Calculations on orthorhombic TiZr₂VN₄ (Cmmm, No. 65) with MACE-MPA-0 (machine-learned potential) (remark: without LO-TO splitting) yield a highest Γ-point phonon frequency of 602 1/cm.

With PET-MAD-S 1.6 (machine-learned potential), we obtain for tetragonal BiCu₂LiS₄ (I4̄2m, No. 121) (remark: without LO-TO splitting) a highest Γ-point phonon frequency of 386 1/cm.

With HSE06, we obtain for orthorhombic Cu₂BaP₄ (Fddd, No. 70) (constrained to the BaAu₂P₄ lattice) (remark: without LO-TO splitting) a highest Γ-point phonon frequency of 454 1/cm.

With PBEsol, we obtain for tetragonal HfCu₂MgTe₄ (I4̄2m, No. 121) ((001) biaxial strain, ε∥ = -3%, ε⊥ = 0) (remark: without LO-TO splitting) a highest Γ-point phonon frequency of 278 1/cm.

With PET-MAD-S 1.6 (machine-learned potential), we obtain for CuSiP2 (I-42d) (remark: without LO-TO splitting) a highest Γ-point phonon frequency of 446 1/cm.

With PBEsol, we obtain for tetragonal CaCs₂I₄ (I4/mmm, No. 139) (remark: without LO-TO splitting) a highest Γ-point phonon frequency of 194 1/cm.

Calculations on Rb2CaF4 (I4/mmm) with r2SCAN+D3(BJ) (remark: without LO-TO splitting) yield a highest Γ-point phonon frequency of 455 1/cm.

With r2SCAN, we obtain for tetragonal AlLiNa₂I₄ (I4/mmm, No. 139) (remark: without LO-TO splitting) a highest Γ-point phonon frequency of 199 1/cm.

With HSEsol, we obtain for tetragonal Cu₂ScInO₂Te₂ (P4mm, No. 99) (remark: without LO-TO splitting) a highest Γ-point phonon frequency of 524 1/cm.

With BEEF-vdW, we obtain for tetragonal AuV (P4/nmm, No. 129) (external pressure of 16 GPa) (remark: doubtful: the cells may be in different spin or electronic states, so their differences needn't come from the stated change; without LO-TO splitting) a highest Γ-point phonon frequency of 230 1/cm.

Calculations on CrB-type YGe (Cmcm) (-2.4% uniaxial strain along [100]) with PBEsol (remark: without LO-TO splitting) yield a highest Γ-point phonon frequency of 215 1/cm.

With r2SCAN, we obtain for trigonal InLiCs₂F₆ (P3̄m1, No. 164) ([112̄0]–[0001] shear strain: +1.5%) (remark: without LO-TO splitting) a highest Γ-point phonon frequency of 520 1/cm.

With r2SCAN, we obtain for monoclinic Cd₃InZn (Cm, No. 8) (remark: without LO-TO splitting) a highest Γ-point phonon frequency of 184 1/cm.

Calculations on MgPbCdZnTe4 (P2/m) with HSE06 (remark: without LO-TO splitting) yield a highest Γ-point phonon frequency of 267 1/cm.

With PBEsol, we obtain for MgAl2O4 spinel (Fd-3m) (remark: without LO-TO splitting) a highest Γ-point phonon frequency of 746 1/cm. In experiments on it, the highest zone-centre phonon is 768 cm⁻¹ (cubic spinel, single crystal, confocal Raman).

Calculations on BaIr2Ni (R3m) with r2SCAN (remark: without LO-TO splitting) yield a highest Γ-point phonon frequency of 235 1/cm.

Calculations on rhombohedral IrRbSe₂ (R3̄m, No. 166) with r2SCAN (remark: without LO-TO splitting) yield a highest Γ-point phonon frequency of 214 1/cm.

Calculations on tetragonal RbK₂PS₄ (I4̄2m, No. 121) with PBEsol (remark: without LO-TO splitting) yield a highest Γ-point phonon frequency of 527 1/cm.

Calculations on tetragonal RuIrCaGe₂ (I4̄m2, No. 119) (constrained to the CaCoRuGe₂ lattice) with PET-OMat-S (machine-learned potential) (remark: without LO-TO splitting) yield a highest Γ-point phonon frequency of 284 1/cm.

Calculations on tetragonal SnHg₃SeTe₃ (P4/mmm, No. 123) with PBEsol (remark: without LO-TO splitting) yield a highest Γ-point phonon frequency of 142 1/cm.

Calculations on YCuTl5 (P4/mmm) with PBEsol (remark: without LO-TO splitting) yield a highest Γ-point phonon frequency of 136 1/cm.

Calculations on hexagonal AlLaCO (P6₃mc, No. 186) with vdW-DF2 (remark: without LO-TO splitting) yield a highest Γ-point phonon frequency of 718 1/cm.

Calculations on tetragonal Al₆PdCa (P4/mmm, No. 123) with MACE-MPA-0 (machine-learned potential) (remark: without LO-TO splitting) yield a highest Γ-point phonon frequency of 364 1/cm.

Calculations on trigonal Ga₂Mg₂S₂Se₃ (P3̄m1, No. 164) with rVV10 (remark: without LO-TO splitting) yield a highest Γ-point phonon frequency of 414 1/cm.